First-principles data

compound	space group	system	method	remark	result	lab value
MgGa<sub>5</sub>	No. 12	(100) surface, 9.1-Å-thick slab	TASK	-	work function 4.0 eV	-
Ga<sub>2</sub>GeSe	No. 122	(110) surface, 8.1-Å-thick slab	HISS	-	computed E<sub>g</sub> 1.6 eV	-
TiNb<sub>2</sub>Mn<sub>3</sub>	No. 123	-	AM05	doubtful: it includes the strain energy of another functional's geometry	E<sub>form</sub> -0.2 eV atom⁻¹	-
Ni<sub>2</sub>AuSn<sub>2</sub>	No. 156	(11-20) surface, 4.3-Å-thick slab	DFT-r2SCAN	-	work function 4.6 eV	-
V5Ru6Si	Cmmm	(010) surface, 12.7 Å film	DFT-PBEsol	-	work function 4.9 eV	-
KRhTe<sub>2</sub>	No. 166	Pb incorporated on the Rh sublattice (PbRh), substitution level 1/7	r2SCAN+rVV10	-	substitution energy 0.9 eV	-
Cd₃SSeTe	P6₃mc, No. 186	(101̄0) surface, 11.3 Å film	DFT-r2SCAN	-	CBM depth below vacuum 4.2 eV	-
MgCu<sub>2</sub>SnTe<sub>4</sub>	No. 111	Sb incorporated on the Te sublattice (SbTe), substitution level 1/16	DFT-HSE06	-	average DOS within approximately ±0.4 eV of the Fermi level 0.216 states/eV per atom	-
zinc-blende ZnTe	-	(110) surface, 12.8-Å-thick slab	DFT (LDA)	-	IP 5.2 eV	ionisation energy 5.76 eV ((110) face)
FrK<sub>2</sub>F<sub>3</sub>	No. 164	Cl incorporated on the F sublattice (ClF) (next to 6 K), with 8.33% chlorine	DFT-HSE06	-	computed largest energy gap near the Fermi level 6.524 eV; computed HOMO-LUMO energy gap ΔE<sub>HL</sub> 6.524 eV	-
AgHg<sub>2</sub>InSe<sub>4</sub>	No. 40	-	DFT-r2SCAN	-	E<sub>form</sub> -0.4 eV atom⁻¹	-
Ti<sub>4</sub>SiC<sub>2</sub>Sb	No. 187	-	BEEF-vdW	-	average DOS within approximately ±0.4 eV of the Fermi level 0.550 states/eV per atom	-